Simulation summary

r2SCAN gives Mn2Fe9Co [#187] (remark: doubtful) an average DOS within approximately ±0.4 eV of the Fermi level of 1.249 states/eV per atom. optPBE-vdW gives CoNi5S8 [F-43m] (+2.4% uniaxial strain along [110], other dimensions held) an average DOS within approximately ±0.4 eV of the Fermi level of 0.613 states/eV per atom. r2SCAN gives Pb5Ge4Si7 [Pm] (on the lattice of Sn5Ge4Si7) an average DOS within approximately ±0.4 eV of the Fermi level of 0.248 states/eV per atom. PBEsol gives In5AlP2As4 [#99] (uniaxially strained by +2% along [110]) an average DOS within approximately ±0.4 eV of the Fermi level of 0.461 states/eV per atom, a strain-induced change in total energy of 3.196 meV atom⁻¹ and a uniaxial stress σ (positive in tension) of 2.466 GPa. LDA predicts that VAu4 [#12] (+3% biaxial strain parallel to (100), zero out-of-plane strain) has an average DOS within approximately ±0.4 eV of the Fermi level of 0.819 states/eV per atom and a maximum spin magnetic moment on a single atom of 2.252 μ_B. When unstrained VAu4 (I4/m) is measured, the ordered moment is 1 μB (for V, pulsed-field magnetization). PBEsol predicts that Nb3Mo13 [#38] (under 20 GPa) has an average DOS within approximately ±0.4 eV of the Fermi level of 0.537 states/eV per atom. LDA gives CrFe2Ni9 [#123] an average DOS within approximately ±0.4 eV of the Fermi level of 1.086 states/eV per atom, a spin polarization P close to the Fermi level of -14.45 %, a G_VRH of 119.9 GPa, a polycrystalline Young's modulus (Hill) of 310.6 GPa, a C11 of 354.9 GPa and a C12 of 203.8 GPa. PBEsol gives TaIrSi [#62] an average DOS within approximately ±0.4 eV of the Fermi level of 0.314 states/eV per atom, a G_VRH of 135.9 GPa, a polycrystalline Young's modulus (Hill) of 350.5 GPa, a Poisson's ratio νH in the Hill approximation of 0.289, a polycrystalline P-wave velocity of 5.481 km/s and an isotropic aggregate VS of 2.983 km/s. SOGGA11 predicts that Sr2LaMn2O7 [#107] (AFM stacking of FM (110) layers) has an average DOS within approximately ±0.4 eV of the Fermi level of 0.161 states/eV per atom and a maximum spin magnetic moment on a single atom of 3.045 μ_B. As measured, Sr2LaMn2O7 (bilayer Ruddlesden-Popper, tetragonal, type-A AFM, I4/mmm) has an ordered moment of 2.63 μB (for Mn, 20 K, single crystal neutron diffraction). r2SCAN+rVV10 gives Mg3HfTi2Pd6 [Cmmm] an average DOS within approximately ±0.4 eV of the Fermi level of 0.737 states/eV per atom. r2SCAN gives Sr2NiO2Cl2 [I4/mmm] (spins alternating (001) planes) an average DOS within approximately ±0.4 eV of the Fermi level of 0.242 states/eV per atom and a maximum spin magnetic moment on a single atom of 1.072 μ_B. r2SCAN gives Ta7Co6 [R-3m] (at 1.5 GPa) an average DOS within approximately ±0.4 eV of the Fermi level of 0.965 states/eV per atom. LDA gives Al2P4N3As3 [#38] (remark: doubtful) an average DOS within approximately ±0.4 eV of the Fermi level of 0.256 states/eV per atom. r2SCAN gives Ti4PtNiAl6 [#44] (-0.5% isotropic strain within the (001) plane) an average DOS within approximately ±0.4 eV of the Fermi level of 0.653 states/eV per atom, a strain-induced change in total energy of 0.554 meV atom⁻¹ and a mean biaxial stress (tension positive) of -1.233 GPa. SOGGA predicts that Pd9CuSn2 [P4/mmm] (-1% uniaxial strain along [110]) has an average DOS within approximately ±0.4 eV of the Fermi level of 0.828 states/eV per atom. r2SCAN predicts that Sr2Mg2ZnGa3Si4 [#8] has an average DOS within approximately ±0.4 eV of the Fermi level of 0.212 states/eV per atom.